Simulation summary

PBEsol+D3 predicts that tetragonal Al4PBi2Sb [I-42m] has a hole effective mass mh* harmonically averaged over directions of 0.120 m_e.
rev-vdW-DF2 gives As on the Sn site (As_Sn) in orthorhombic SnGe7 [Pmm2] (1 in 4) (remark: doubtful: it includes the strain energy of another functional's geometry) a ΔE_sub of 0.17 eV.
PBEsol gives the (0001) surface of hcp Pd [P63/mmc] (13.7 Å film) a mean distance to the closest neighbouring atom of 2.719 Å, a slab thickness between the outermost nuclei of 11.37 Å and a shortest interatomic contact of 2.719 Å.
PBE gives the rhombohedral Al5P3Sb2(11-20) surface [R3m] (6.1 Å film) an E_vac − E_CBM of 5.00 eV.
HSE06 gives the rhombohedral HgCdSeTe(11-20) surface [R3m] (9.1 Å film) a calculated min. direct gap of 1.642 eV.
r2SCAN gives the rhombohedral In4GaAs5(11-20) surface [R3m] (4.2 Å film) an ionisation energy of 5.35 eV.
rSCAN gives rhombohedral InVC2 [R3m] (remark: doubtful) a hole effective mass mh* harmonically averaged over directions of 0.735 m_e.
PBEsol gives Mg on the In site (Mg_In) (site 2 of 2) in trigonal In2GaN3 [P3m1] (25% Mg) (remark: doubtful: the moment doesn't fit the electron count, so bands are partly filled on this k-mesh) a cell spin magnetic moment of 0.754 μB and a largest atomic spin magnetic moment of 0.496 μB.
SevenNet-l3i5+D3(BJ) (machine-learned potential) gives tetragonal Bi2O2Se [I4/mmm] an average volume per atom of 18.4 Å³/atom. In experiments on it, the volume is 18.49 Å³/atom (diffraction).
PBE+D3(BJ) predicts that a neutral Mo vacancy (V_Mo) in hexagonal WMoS2Se2 [P-6m2] (24-atom cell) (remark: doubtful: the moment doesn't fit the electron count, so bands are partly filled on this k-mesh) has a cell spin magnetic moment of 1.811 μB and a largest atomic spin magnetic moment of 0.253 μB.
rev-vdW-DF2 predicts that a sheet of TiOCl [Pmmn] (2 layers) has a calculated energy band gap of 0.00 eV. In the lab, bulk TiOCl (Pmmn) shows an optical gap of 2.0 eV (at an unstated temperature, by optical spectroscopy).
HSE06 gives the rhombohedral GaAl3P3As(11-20) surface [R3m] (5.8 Å film) (remark: doubtful: the step to a band edge, which was taken from another method's bands, may not hold here) a calculated min. direct gap of 1.042 eV.
PBE predicts that the monoclinic TiMo5(100) surface [P2/m] (8.2 Å film) has a work function Φ of 3.32 eV.
HSE06 predicts that trigonal InGa3Se4 [P3m1] has a calculated width of the largest electronic gap close to EF of 1.528 eV and a calculated gap between the highest occupied and lowest unoccupied levels of 1.528 eV.
LDA gives the monoclinic Al2GeSiO7(010) surface [Cm] (11.8 Å film) a calculated min. direct gap of 2.884 eV.
LDA predicts that cubic Sn3SiC4 [P-43m] has a hole effective mass mh* harmonically averaged over directions of 0.495 m_e, a G_Hill of 119.5 GPa, a modulus of elasticity (Hill average) of 288.5 GPa, a highest zone-center phonon frequency of the computed cell of 703.2 cm⁻¹, a ΔE_mix vs. F-43m SiC and F-43m SnC of 60.73 meV atom⁻¹ and an isotropic Poisson ratio (VRH) of 0.207.
MACE-MPA-0 (machine-learned potential) gives a neutral O vacancy (V_O) in zircon-type HfSiO4 (36-atom cell, from the pure elements) an E_form of 5.93 eV.
PBE0@PBE gives the orthorhombic MgGeO2(001) surface [Pnma] (15.1 Å film) a calculated min. direct gap of 3.038 eV.
PBEsol predicts that the tetragonal CsMn2P2(101) surface [I4/mmm] (7.3 Å film) has a surface energy σ of 0.96 J/m².
PBEsol gives the monoclinic Ni2Cu5(100) surface [C2/m] (4.1 Å film) a surface energy σ of 2.11 J/m².
GFN1-xTB (tight binding) gives a neutral Ge vacancy (next to 1 C) in Ge2SiC [P3m1] (32-atom cell) a density of states within about 0.4 eV of the Fermi energy of 0.181 states/eV per atom.
HSE06 predicts that the rhombohedral GaAlN2(11-20) surface [R3m] (6.3 Å film) has a calculated min. direct gap of 3.360 eV.
PBE+D3(BJ) predicts that rhombohedral BiSbSe2Te [R3m] has an average volume per atom of 28.9 Å³/atom.
PBE+D3 gives O on the N site (O_N) (site 1 of 2) in beta-Si3N4 (1 in 24) a calculated width of the largest electronic gap close to EF of 4.113 eV and a calculated gap between the highest occupied and lowest unoccupied levels of 0.000 eV. Experimentally, undoped Si3N4 (amorphous) has a band gap of 5.0 eV (298 K).